Computed values

1. SrScPuO6 (P-31c): r2SCAN shifted to the HSE06 gap ordinary-ray index of refraction at a wavelength of 589 nm 2.26, n_c(589 nm) 2.05
2. Mg3FeO6 (R-3): r2SCAN+U mean atoms-in-molecules (AIM) charge on Mg 1.76 e, mean atoms-in-molecules (AIM) charge on Fe 2.03 e, mean atoms-in-molecules (AIM) charge on O -1.22 e
3. TiRuGa (I4mm): r2SCAN + SOC MAE/V 0.74 MJ/m³, magnetic anisotropy energy (MAE) 0.10 meV per magnetic atom
4. SrPtAl9 (P6_3/mmc): DFT-r2SCAN N(E_F) with SOC 0.26 per eV per atom
5. AlNSBr3 (P2_1/c): r2SCAN+rVV10 V/N 27 Å³ per atom
6. CaMg4Pd15 (P4/mmm): DFT-r2SCAN mean atoms-in-molecules (AIM) charge on Ca 1.33 e, mean atoms-in-molecules (AIM) charge on Mg 1.62 e, mean atoms-in-molecules (AIM) charge on Pd -0.52 e
7. beta-digallium triselenide: DFT-r2SCAN band-gap shift per unit pressure 48.6 meV/GPa, computed band gap volume deformation potential -1.66 eV, computed rate of change of the minimum vertical gap with the natural logarithm of volume -1.66 eV, B 34.2 GPa [experimental value: bulk modulus = 51 GPa (powder, high-pressure X-ray diffraction)]
8. YScZnGa (F-43m): DFT-r2SCAN L* value 79, colour parameter a* 0.00, CIELAB yellow-blue coordinate b* 4, C*_ab 4
9. Sc7Co2Te2 (Imm2): DFT-r2SCAN total magnetic moment per atom 0.0 μB per atom
10. ZrPd15In4 (P4/mmm): DFT-r2SCAN real part of the dielectric function at 633 nm -8.0, imaginary part of the dielectric constant at a wavelength of 633 nm 34
11. Na3GaCr2Se6 (C2/m): DFT-r2SCAN size of the Cr NMR quadrupolar coupling C_Q 2.39 MHz, highest nuclear quadrupole resonance frequency of chromium 1.20 MHz
12. Cs4NpBr7 (C2/m): r2SCAN+rVV10 shifted to the HSE06 gap index of refraction at 47° to the a-axis for a wavelength of 589 nm 1.68, n_b(589 nm) 1.68, refractive index at 589 nm at 13° to the c axis 1.70